| Compound | Space group | Method | Result | experimental value |
|---|---|---|---|---|
| rhombohedral MgSbF6 | R-3 | DFT-r2SCAN | average volume per atom 13.9 A^3/atom | - |
| VPO4 | Pnma | r²SCAN+U | average volume per atom 11.7 A^3/atom | VPO4 (Cmcm): volume = 10.65 Å³/atom (diffraction) |
| monoclinic LaAuZn11 | C2/m | DFT-r2SCAN | n(Zn 3d) per atom summed over filled states 10; DOS-weighted average of E − EF over occupied Zn 3d states -7.63 eV | - |
| monoclinic CaZn2(O2)(PO4)2 | C2/c | DFT-r2SCAN | average volume per atom 13.6 A^3/atom | - |
| orthorhombic NiV2Se5 | Cmcm | r²SCAN+rVV10 | magnitude of the V quadrupole coupling constant 2.76 MHz; maximum vanadium nuclear quadrupole resonance (NQR) frequency 0.576 MHz | - |
| Tl4SrCl6 | R-3c | r²SCAN+rVV10 | distance to the convex hull 55 meV/atom; cohesion energy 3.38 eV/atom; calculated density 5.48 g cm⁻³; formation energy per atom including spin-orbit coupling -1.565 eV/atom | - |
| tetragonal Hf2TiAgC | P4/mmm | DFT-r2SCAN | plasma frequency 3.11 eV; root-mean-square Fermi velocity 3.96 ×10⁵ m/s; bulk resistivity × electron mean free path 21.1 ×10⁻¹⁶ Ω m² | - |
| tetragonal Sr2AgGa3Sn4 | P-4m2 | DFT-r2SCAN | NN Ga–Sn separation 2.65 angstrom; NN Ag–Sn separation 2.82 angstrom; NN Sr–Ag separation 3.54 angstrom | - |
| rhombohedral LaSc2Zn9 | R-3m | DFT-r2SCAN | zz component of the Sc electric-field-gradient tensor in its principal axis system 0.16 ×10²¹ V/m²; ηQ(Sc) 0.00; magnitude of the Sc quadrupole coupling constant 0.876 MHz; maximum scandium nuclear quadrupole resonance (NQR) frequency 0.188 MHz | - |
| orthorhombic Ta11Nb | Cmmm | DFT-r2SCAN | plasma frequency 7.56 eV; root-mean-square Fermi velocity 5.66 ×10⁵ m/s; bulk resistivity × electron mean free path 5.18 ×10⁻¹⁶ Ω m²; minimum plasma energy ħω_p 7.16 eV; maximum plasma energy ħω_p 8.20 eV; resistivity × MFP along the best axis 4.38 ×10⁻¹⁶ Ω m² | - |
| hexagonal Sr3PdIn3Sn2 | P-62m | DFT-r2SCAN | interband contribution to ε2 at 3 eV 11; interband contribution to ε2 at 5 eV 5.0 | - |
| La2Co | C2/m | DFT-r2SCAN | average imaginary part of the interband relative permittivity (800–2500 nm) 40 | - |